First-principles data

According to AM05, monoclinic VMoSiGe3 in #8 has a DOS within ~0.4 eV of EF of 0.355 states/eV per atom. According to PBEsol, InSO3H in P-1 (remark: doubtful) has a harmonic average of the effective mass of holes over crystal directions of 1.942 mₑ. According to optPBE-vdW, Lu replacing Mg (Lu_Mg) in cubic magnesium germanide (1 in 32) has a substitution energy E_sub of -0.10 eV. At the r2SCAN level, trigonal RhCu3Al6(11-20) in #156 (8.3 Å film) (remark: doubtful) shows a DOS within ~0.2 eV of EF of 0.269 states/eV per atom. According to HSE06+D3(BJ), a freestanding sheet of monoclinic SnSb3Te6 in #8 (2 layers) has an electron work function of 4.97 eV. At the PET-OMat-S (machine-learned potential) level, tetragonal MgHfBi in #129 shows a c44 of 16.08 GPa, a νH of 0.332, a vL (polycrystal) of 3.128 km/s, an isotropic aggregate VS of 1.570 km/s and a ΘD (elastic) of 180.3 K. At the r2SCAN level, a neutral Al interstitial in TaP in I41md (36-atom cell) shows a maximum atomic displacement in the host lattice of 0.283 angstrom. At the r2SCAN level, triclinic Bi4Y3InO12 in #1 shows a calculated density of 7.744 g/cm³, an average distance from each atom to its closest neighbor of 2.200 angstrom, a unit-cell parameter a of 5.731 angstrom, a unit-cell parameter b of 6.131 angstrom, a cell parameter along the c axis of 8.602 angstrom and an average distance from In to its 6 nearest neighbors of 2.212 angstrom. According to r2SCAN, Sb substituting for Ge in Pt7AlGe2 in I4/mmm (1 in 6) has a DOS within ~0.4 eV of EF of 0.384 states/eV per atom. According to r2SCAN, orthorhombic Pt5Ga3 in #55 has an atomic volume of 14.9 Å³ per atom. When Pt5Ga3 (Cmmm) is measured, the volume is 14.74 Å³/atom (diffraction). According to r2SCAN, orthorhombic Mg5TiIr6(001) in #71 (13.0 Å film) has an electron work function of 4.18 eV. According to HSE06, S substituting for Se in RbPt2Se3 in R-3m (1 in 12) has a calculated largest gap near EF of 1.714 eV and a calculated energy gap between occupied and unoccupied states of 1.714 eV. According to PBEsol, Heusler TiCo2Sn(110) (6.4 Å film) has a magnetic moment of 0.01 Bohr magnetons per atom. According to LDA, monoclinic PtNi3Ge4 in #6 has a DOS within ~0.4 eV of EF of 0.338 states/eV per atom. According to HSE06, the neutral H interstitial (H_i) in cubic ScPdZn4 in #216 (24-atom cell) has a DOS within ~0.4 eV of EF of 0.430 states/eV per atom. At the r2SCAN level, Cd replacing Li (Cd_Li) in orthorhombic Rb2LiAs in #63 (1 in 8) (remark: doubtful) shows a substitution energy E_sub of 0.93 eV. At the r2SCAN+D3(BJ) level, a neutral vacancy on the Te sublattice (V_Te) (next to 1 Hf and 2 Zr) in monoclinic Hf3ZrS5Te3 in #6 (24-atom cell) (remark: doubtful: the moment doesn't fit the electron count, so bands are partly filled on this k-mesh) shows a total spin moment ms of the cell of 1.774 Bohr magnetons and a maximum site-projected spin moment of 0.304 Bohr magnetons. At the r2SCAN+D3(BJ) level, As substituting for Se in NbSn3S7Se in P3m1 (1 in 4) shows a unit-cell parameter a of 3.609 angstrom, a cell parameter along the c axis of 23.98 angstrom, a doped-site bond distance d_avg, averaged over the 3 nearest neighbours of 2.591 angstrom and a change in average atomic volume of -0.065 %. According to HISS, tetragonal Mn2AlSi(100) in #139 (5.6 Å film) (remark: doubtful: it includes the strain energy of another functional's geometry) has a surface energy per unit area of 0.70 J m⁻². According to r2SCAN+SOC, the (110) surface of Y5GaAl4 in P4/mmm (5.0 Å film) (remark: doubtful: it includes the strain energy of another functional's geometry) has a surface energy per unit area of 1.11 J m⁻². At the r2SCAN level, cubic ordered CoAl0.5Ga0.5 in #225 shows a unit-cell parameter a of 5.665 angstrom, a calculated density of 7.840 g/cm³, an average distance from each atom to its closest neighbor of 2.453 angstrom and an average distance from Al to its 8 nearest neighbors of 2.453 angstrom. At the HSE06 level, orthorhombic BaCuSnSb in #63 shows a DOS within ~0.2 eV of EF of 0.309 states/eV per atom. According to r2SCAN, trigonal TaVN(11-20) in #156 (4.5 Å film) has a DOS within ~0.2 eV of EF of 0.559 states/eV per atom. According to r2SCAN, rhombohedral MgNi4P2(11-20) in #166 (7.5 Å film) has an electron work function of 4.40 eV.